crystal; space group; theory; remark; result; measured
orthorhombic LiBO₂ (lithium metaborate); Pca2₁; HSE06; -; net magnetic moment μ 0.00 μ_B/atom; -
tetragonal ordered MnSe₀.₅S₀.₅; I4̄2d; HSE06; -; net magnetic moment μ 0.00 μ_B/atom; -
monoclinic MgCd₂(O₂)₃; C2/m; r2SCANh; -; net magnetic moment μ 0.00 μ_B/atom; -
tetragonal CePd₄Al₄; P4/nmm; r2SCAN; -; "density 7.29 g/cm3; energy above the lowest-energy combination of other phases 2 meV atom⁻¹; cohesion energy 4.75 eV atom⁻¹; density of states at the Fermi level 0.52 per eV per atom"; -
monoclinic Ba₂MnO₃; C2/c; r2SCAN+U; -; "highest magnetic moment on any atom 3.85 μB; net magnetization 0.00 T; energetic preference for ferromagnetism over the lowest-lying alternative ordering -91 meV per magnetic atom"; -
K3P; P63/mmc; GW (G0W0 from r2SCAN); -; theoretical energy gap 1.10 eV; -
tetragonal Ta₂N₃; P4̄m2; PBE; -; net magnetic moment μ 0.00 μ_B/atom; -
orthorhombic TlSnI₃ (thallium tin triiodide); Cmcm; r2SCAN+rVV10; -; theoretical energy gap 1.69 eV; -
tetragonal ThPb; P4/mmm; r2SCAN; -; volume 30.3 Å³/atom; ThPb (I41/amd): volume = 29.15 Å³/atom (diffraction)
K2Cu2TiSe4; P222; r2SCAN; -; net magnetic moment μ 0.00 μ_B/atom; -
Tl2AgGaF6; I4/m; r2SCAN; -; "density 7.32 g/cm3; energy above the lowest-energy combination of other phases -22 meV atom⁻¹; cohesion energy 3.75 eV atom⁻¹"; -
GdRh3C; Pm-3m; r2SCAN; the magnetic order is undecided; "highest magnetic moment on any atom 7.02 μB; net magnetization 1.13 T; spin polarization ratio at the Fermi energy (absolute value) 5 %; energetic preference for ferromagnetism over the lowest-lying alternative ordering -4 meV per magnetic atom"; saturation moment per atom = 1.402 μB (cubic perovskite, powder, in a saturating field, SQUID magnetometry)